Calculated properties

crystal	space group	system	method	remark	result	measured
SrCoSb	P63/mmc	-	OFR2	-	volume 24.4 Å³/atom	-
Cu2CdGeSe2Te2	Fmm2	-	r2SCAN	-	density of states within about 0.2 eV of the Fermi level 0.028 states/eV per atom	-
Pb2Cd2HgSe5	Cm	-	HSE06	-	theoretical band gap 1.57 eV	-
RbScGaF7	Amm2	-2.4% [001] uniaxial strain	MACE-MPA-0 (machine-learned potential)	-	volume 13.9 Å³/atom	-
layered lithium chromium oxide	-	-1.6% [0001] uniaxial strain	rigid-ion Morse (force field)	not the ground state; without LO-TO splitting	highest zone-center phonon frequency 787 cm-1	unstrained LiCrO2 (R-3m): highest zone-centre phonon 589 cm⁻¹ (powder, Raman scattering at ambient conditions)
CsCdCoH6	P312	under 6 GPa	HSE06	-	volume 12.1 Å³/atom	-
Hg3Be2S5	R3m	-1% [0001] uniaxial strain	PBEsol	-	theoretical band gap 0.20 eV	-
Nb8Pt	Fmmm	-	HISS	-	density of states within about 0.2 eV of the Fermi level 0.634 states/eV per atom	-
Ca2NiO3F	P4/nmm	-	PET-OMat-S (machine-learned potential)	-	shear modulus (Hill average) 42.58 GPa; Young's modulus (Hill average) 112.3 GPa; elastic constant C11 173.6 GPa; elastic constant C12 58.39 GPa; elastic constant C13 74.83 GPa; elastic constant C33 165.0 GPa	-
L21 Ni2CuSn	-	+0.75% [001] uniaxial strain	SevenNet-l3i5 (machine-learned potential)	-	energy relative to the unstrained cell -0.054 meV/atom; uniaxial stress, positive in tension -0.186 GPa	-
Ca2N2Br	C2/c	-0.5% biaxial strain in the (010) plane	r2SCAN	doubtful: the average over energy may be far from the value at the Fermi level itself, and can even change the other way	density of states within about 0.2 eV of the Fermi level 0.343 states/eV per atom	-
C3H3N7S3	P-1	-	r²SCAN+D3(BJ)	doubtful	hole mass (harmonic mean over directions) 4.862 m_e	-
Ga2Al4N3P3	P3m1	-	rev-vdW-DF2	-	volume 15.3 Å³/atom	-
Ti6NiS2	P-62m	-	rMS-RPBEl	-	theoretical band gap 0.00 eV	-
Ag2ZnSiSeTe3	Cm	-	HSE06	-	formation energy -0.31 eV/atom	-
ordered Hf0.5Zr0.5Mn2	F-43m	↑↑↓↓ spin order	PBEsol	doubtful	largest spin moment on one atom 0.185 μB	-